Calculated properties

1. Cu2Sb2O2SSe in #99: DFT (r2SCAN) mh* (harmonic average over directions) 0.410 m₀
2. Mg12Zn2In3Ga in P-6: DFT (PBEsol) mean atomic volume 20.8 Å³/atom
3. TiRuSi in Pnma, (100) surface, 12.1 Å film: DFT (LDA) (remark: doubtful: it includes the strain energy of another functional's geometry) E_surf 2.80 J m-2
4. barium nickelate (BaNiO3) in #186: GW (G₀W₀@PBEsol) theoretical band gap 2.42 eV
5. Bi6O8ICl in #139: MS1 (remark: doubtful: the result may owe much to the strain of another method's geometry) mh* (harmonic average over directions) 2.256 m₀
6. Fe4AsP3Se4 in P1: hybrid DFT (HSE06) conduction-band effective mass 2.87 m₀
7. ZnPd8Mg2 in #123: hybrid DFT (HSE06) bulk elastic modulus 126 GPa
8. Cu3Mg3Ca in #176: SG4 electronic density of states near the Fermi level (within about 0.4 eV) 0.375 states/eV per atom
9. Ni2PdCo2 in #160: vdW-DF2 (remark: doubtful: it includes the strain energy of another functional's geometry) enthalpy of formation 0.19 eV/atom
10. MoZrSeTe3 in #156, P replacing Te (P_Te) (site 3 of 3), substitution level 1/12: r2SCAN+rVV10 electronic density of states near the Fermi level (within about 0.4 eV) 0.302 states/eV per atom
11. NbLaBa2O6 in #148, Ti replacing Nb (Ti_Nb), substitution level 1/4: OFR2 theoretical largest gap near EF 3.183 eV, theoretical E_gap (HOMO-LUMO) 0.000 eV
12. Pt2ZrS3Se3 in #156, As replacing Se (As_Se) (site 2 of 3), substitution level 1/12: DFT (LDA) theoretical E_gap (HOMO-LUMO) 0.000 eV
13. InZr3N2 in #194, C replacing N (C_N), substitution level 1/12: DFT (r2SCAN) a-axis length 3.277 Å, length of lattice vector c 20.26 Å, mean dopant–neighbour distance over the 6 closest atoms 2.292 Å, relative change in mean atomic volume 0.589 %
14. Ru5Ni3 in P-6m2, Ag substituting for Ru (site 2 of 3), 20% Ag: DFT (PBEsol) electronic density of states near the Fermi level (within about 0.4 eV) 1.252 states/eV per atom
15. Ni5Fe in #123, (1 1 0) slab, 5.2 Å thick film: r2SCAN+rVV10 theoretical band gap 0.00 eV
16. SrV2O6 in C2/m, (110) surface, 10.0 Å film: SCAN+rVV10 (remark: doubtful: the cells may differ in a second way, such as a distortion that only some of them made, so their differences needn't come from the stated change) ionization potential (IP) 6.71 eV
17. L10 MnPt, Al replacing Pt (Al_Pt), substitution level 1/16: DFT (r2SCAN) net μ_spin per cell 0.000 μB
18. Cu3Na2KP2 in #166, neutral P vacancy (V_P), 32-atom host supercell, chemical potentials taken from the elemental phases: MACE-MPA-0 (machine-learned potential) E_f 2.34 eV
19. full-Heusler Fe2TiSi: HISS+SOC theoretical band gap 2.31 eV [observed: Fe2TiSi (full Heusler L2_1, Fm-3m): band gap = 0.4 eV (film, 300 K, optical absorption)]
20. Ni2Co5Fe in #139, (1 0 0) slab, 8.7 Å thick film: DFT (PBEsol) magnetic moment 1.57 μ_B/atom
21. magnesium metasilicate post-perovskite, Ge replacing Mg (Ge_Mg), substitution level 1/6: hybrid DFT (HSE06) theoretical largest gap near EF 4.709 eV, theoretical E_gap (HOMO-LUMO) 4.709 eV [observed: undoped MgSiO3 (enstatite, Pbca): band gap = 8.8 eV (300 K, normal-incidence specular reflectance)]
22. Ta4V3 in P6/mmm, neutral Ta vacancy (14-fold site), 28-atom cell: TM electronic density of states near the Fermi level (within about 0.4 eV) 1.102 states/eV per atom
23. Ta2Zn3O8 in #15: hybrid DFT (HSE06) enthalpy of formation -2.32 eV/atom
24. AuCuSn3 in P-1, neutral Cu-on-Au antisite, 30-atom cell, from the pure elements: DFT (PBEsol) E_f 0.53 eV